HSE06 hybrid DFT gives Cu2ZnSiTe2Se2 (C2) a volume per atom of 24.1 A^3/atom.
HSE06 hybrid DFT predicts that KZnAs (P63/mmc) has a volume per atom of 26.8 A^3/atom. In the lab, it shows a volume of 26.43 Å³/atom (diffraction).
HSEsol gives Mg8Hg7PbSi16As32 (I-4) a volume per atom of 23.3 A^3/atom.
optB86b-vdW predicts that Li2PbGeS4 (I-42m) has a volume per atom of 20.8 A^3/atom.
r2SCAN meta-GGA predicts that Co7Ni3 (Amm2) has a volume per atom of 10.7 A^3/atom.
r2SCAN+rVV10 gives Ba2LuBiO6 (R-3) a volume per atom of 15.3 A^3/atom.
HSE06 hybrid DFT predicts that Cd3Se2S (Cc) has a volume per atom of 27.8 A^3/atom.
PBE0 predicts that K8Li8Pb7AlF48 (C2) has a volume per atom of 16.5 A^3/atom.
optB86b-vdW gives MgIn2GeN4 (Pmn21) a volume per atom of 13.8 A^3/atom.
r2SCAN+rVV10 predicts that Tl2PdBr4 (P4/mmm) has a volume per atom of 33.3 A^3/atom.
r2SCAN meta-GGA gives W23Rh48Si (Pm) a volume per atom of 14.2 A^3/atom.
r2SCAN meta-GGA gives Ba4TiN4 (P-1) a volume per atom of 21.2 A^3/atom.
HSE06 hybrid DFT gives Pr5Ge3O13 (P63/m) a volume per atom of 14.6 A^3/atom.
r2SCAN+rVV10 predicts that Bi2Ge3Te6 (R3m) has a volume per atom of 30.5 A^3/atom. In the lab, it shows a volume of 28.37 Å³/atom (diffraction).
r2SCAN meta-GGA gives Sr3Ni4As4 (Immm) a volume per atom of 19.4 A^3/atom.
r2SCAN+rVV10 gives Fe2TiSi (Fm-3m) a volume per atom of 11.2 A^3/atom.